Simulation summary

Task: estimate the RPBE result for HfO₅S (space group Pnma) (remark: doubtful: it includes the strain energy of another functional's geometry).
Answer: E_f -2.11 eV atom⁻¹

Q: What does DFT (PBEsol) give for a 2D form of Pt₂S₅Se₃Sn₂ (remark: doubtful: it includes the strain energy of another functional's geometry)?
A: The E_f is -0.39 eV atom⁻¹.

Q: What does DFT (PBEsol) give for CdGe₂MgP₄ (space group I4̄)?
A: The E_f is -0.20 eV atom⁻¹.

Experimentally, GeO2 (P3121) has a formation enthalpy of -550 kJ/mol (298 K, thermochemical tables).
Q: What does DFT (PBEsol) give for β-quartz germanium oxide?
A: The E_f is -1.59 eV atom⁻¹.

Q: What does DFT (PBE) give for N₂NbZr (space group P6̄m2)?
A: The E_f is -1.41 eV atom⁻¹.

Q: What does DFT (PBEsol) give for MoN₄Nb₂Ti (space group P3̄m1)?
A: The E_f is -1.25 eV atom⁻¹.

Q: What does r2SCAN+rVV10 give for ordered Hf₀.₇₅Zr₀.₂₅Se₂ (space group C2/m) (remark: doubtful: it includes the strain energy of another functional's geometry)?
A: The E_f is -1.56 eV atom⁻¹.

Q: What does DFT (PBEsol) give for AlGaLi₂O₄ (space group C2/m)?
A: The E_f is -2.42 eV atom⁻¹.

Q: What does PET-MAD-S 1.6 (machine-learned potential) give for IrSi₂Ti (space group Pmn2₁)?
A: The E_f is -0.62 eV atom⁻¹.

Task: estimate the PBE+D3(BJ) result for MoReSe₄ (space group Cm).
Answer: E_f -0.41 eV atom⁻¹

Q: What does DFT-LDA give for Na₂SSe₂ (space group Cmc2₁)?
A: The E_f is -0.66 eV atom⁻¹.

Task: estimate the optB88-vdW result for N₂NbV (space group Pmm2) (remark: doubtful: it includes the strain energy of another functional's geometry).
Answer: E_f -1.37 eV atom⁻¹